According to HSE06, Rh₂GaGe [Fm-3m, cubic] (on the lattice of Co2GaGe) has a lowest zone-centre optic mode frequency (negative when imaginary) of 189.2 cm-1.
At the r²SCAN level, SnS₂ [Fd-3m, cubic] (-1.2% uniaxial strain along [001]) shows a lowest zone-centre optic mode frequency (negative when imaginary) of 62.69 cm-1.
At the HISS level, Y₄Al₃N₇ [R3m, rhombohedral] shows a V/N of 11.7 Å3/atom.
According to PBEsol0, CsK2I3 [P-3m1] has a calculated band gap Eg of 5.50 eV.
At the PBEsol level, Y2Se3 [C2/m] shows a bulk modulus B of 44 GPa.
At the HISS level, GaNbO₄ [Pnc2, orthorhombic] (remark: doubtful) shows a conduction-band effective mass of 1.41 m₀.
At the LDA level, HfZrN₂O [I4mm, tetragonal] shows a formation energy of -2.46 eV/atom.
At the MACE-MPA-0 (machine-learned potential) level, Mo₂GaC MAX phase [P6₃/mmc, hexagonal] (-1% biaxial strain in the (0001) plane) (remark: without LO-TO splitting) shows a highest Γ-point phonon frequency of 430 cm-1.
At the PBEsol level, AuNiO₂ [P6₃/mmc, hexagonal] shows a N(E) within ~0.2 eV of EF of 0.523 states/eV per atom, a spin polarization near the Fermi level of 60.38 % and a maximum local spin moment of 0.696 μB.
According to PBEsol, chalcopyrite AgGaS₂ (-4.5% biaxial strain in the (001) plane) (remark: doubtful) has a direction-averaged optical dielectric constant of 7.883 and a mean long-wavelength refractive index of 2.808. In experiments on unstrained AgGaS2 (I-42d), the electronic permittivity is 5.7 (optical reflectivity). In experiments on unstrained AgGaS2 (chalcopyrite, I-42d), the refractive index is 2.4.
At the rVV10 level, Zr₃SSe₅ [P3m1, trigonal] shows a calculated minimum vertical band gap of 0.877 eV.
According to DD-RSH-CAM, Cs2ZrBr5I [I4mm] has a calculated band gap Eg of 4.92 eV.
According to PET-MAD-S 1.6 (machine-learned potential), TiV₃C₂N₂ [I4/mmm, tetragonal] has a lowest zone-centre optic mode frequency (negative when imaginary) of -131.0 cm-1.
At the PET-OMat-S (machine-learned potential) level, WMoGe₂Si₂ [Amm2, orthorhombic] shows a V/N of 14.5 Å3/atom.
According to LDA, Heusler TaRu₂Al has a N(E) within ~0.2 eV of EF of 0.045 states/eV per atom.
At the Stillinger-Weber (force field) level, Cd2Hg4Se3S3 [P1] shows a lowest zone-centre optic mode frequency (negative when imaginary) of 56.71 cm-1.